DFT results

Compound & Space group & Theory & Remark & Result & measured \\
\hline
RbLa2CuS6 & Imm2 & HSE06 & - & calculated E_gap 1.64 eV & - \\
Ho3W2B10 & P6/mmm & PBE & - & atomic volume 10.3 Å³ per atom & - \\
EuTaCN & R3m & r2SCAN & - & largest local moment 6.43 μB; magnetic polarization J 0.00 T; abs(P(E_F)) 0.0 %; FM stabilisation energy against the most favourable competing order -22 meV per magnetic atom & - \\
AgAu2I3 & C2/m & r2SCAN+rVV10 & - & net magnetic moment μ 0.00 Bohr magnetons per atom & - \\
GaBO3 & P6322 & r2SCAN & - & mass per unit volume 4.90 g/cm3; cohesive energy (E_coh) 5.77 eV atom⁻¹ & - \\
Na2CoO3 & Cmc2_1 & r2SCAN+U & - & current spin polarization along the optimal direction 0.0 %; maximum altermagnetic spin splitting 0.00 eV; average AM spin splitting 0.000 eV; energy of the lowest non-altermagnetic order relative to the lowest altermagnetic order 0.0 meV per magnetic atom & - \\
Ac2CoMnO6 & C2/m & r2SCAN+U & - & net magnetic moment μ 0.60 Bohr magnetons per atom & - \\
CuMnBr4 & P-42c & r2SCAN+rVV10 & the magnetic order is undecided & net magnetic moment μ 0.67 Bohr magnetons per atom & - \\
Th2CdAl3 & P6/mmm & r2SCAN & - & shear modulus G 43 GPa; E 109 GPa & - \\
SrNi3O6 & R-3c & r2SCAN+U & - & largest local moment 1.67 μB; magnetic polarization J 0.00 T; FM stabilisation energy against the most favourable competing order -4 meV per magnetic atom & - \\
ThSiF8 & Amm2 & r2SCAN+rVV10 & - & bulk modulus K 52 GPa & - \\
Zr2Pt2InBi & I-42d & PBE & - & calculated smallest direct gap 0.86 eV & - \\
HfPdGa & P-62c & r2SCAN & - & average energy of the filled Pd d states -4.20 eV & - \\
WFe4Al3 & I4/mmm & r2SCAN & - & net magnetic moment μ 0.00 Bohr magnetons per atom & - \\
Sr3PbN & Pm-3m & r2SCAN & - & bulk modulus K 44 GPa & - \\
rubidium auride (RbAu) & F-43m & PBE & - & atomic volume 62.5 Å³ per atom & RbAu (Pm-3m): volume 34.41 Å³/atom (293 K, diffraction) \\
Ca3Cu2Al7 & R-3m & r2SCAN & - & E_form -0.36 eV atom⁻¹ & - \\
AuClF & I-42d & rev-vdW-DF2 & - & signed distance to the hull of all other phases (positive above) 58 meV atom⁻¹ & - \\
Cs3Mn2F9 & C2 & r2SCAN+U+rVV10 & - & atomic volume 17.3 Å³ per atom & - \\
Tl2ThCl6 & P312 & HSE06 & - & calculated E_gap 4.02 eV & - \\
LiOH & P4/nmm & G0W0 from r2SCAN & - & calculated smallest vertical QP gap minus fundamental QP gap (G₀W₀ without e–h interaction) 0.00 eV & - \\
LiFeSi2O6 & P2_1 & r2SCAN+U & - & largest local moment 3.87 μB; magnetic polarization J 0.00 T; FM stabilisation energy against the most favourable competing order -26 meV per magnetic atom & - \\
SrFe2O4 & P21/c & r2SCAN+U & - & largest local moment 3.69 μB; magnetic polarization J 0.00 T; FM stabilisation energy against the most favourable competing order -272 meV per magnetic atom & - \\
Ba2La2Cu2HgSiO10 & Fmm2 & r2SCAN & - & maximum altermagnetic spin splitting 0.24 eV; average AM spin splitting 0.074 eV; energy of the lowest non-altermagnetic order relative to the lowest altermagnetic order 15.2 meV per magnetic atom & - \\
RbAgS & P4/nmm & HSE06 & - & calculated smallest direct gap 1.69 eV & - \\
α-trimanganese tetraoxide & - & r2SCAN+U+rVV10 & - & E_form -2.06 eV atom⁻¹ & formation enthalpy -1386.6 kJ/mol, or -2.053 eV/atom (298 K) \\
orthorhombic silicon disulfide & - & r2SCAN & - & mass per unit volume 1.92 g/cm3; signed distance to the hull of all other phases (positive above) -440 meV atom⁻¹; cohesive energy (E_coh) 4.28 eV atom⁻¹ & density 2020 kg/m³ (298 K), cohesive energy 4.21 eV per atom (heats of formation) \\
cobalt iodide (CoI2) & C2 & r2SCAN+U & - & net magnetic moment μ 0.00 Bohr magnetons per atom & - \\
Y4Ag4O9 & R3m & r2SCAN & - & E_form -2.30 eV atom⁻¹ & - \\
CsTlSn2Po6 & P1 & HSE06 & - & calculated smallest direct gap 0.83 eV & - \\
BaRu2O5F2 & C2 & HSE06 & - & net magnetic moment μ 0.00 Bohr magnetons per atom & - \\
Cu4SbTe3 & Pmm2 & r2SCAN & - & net magnetic moment μ 0.00 Bohr magnetons per atom & - \\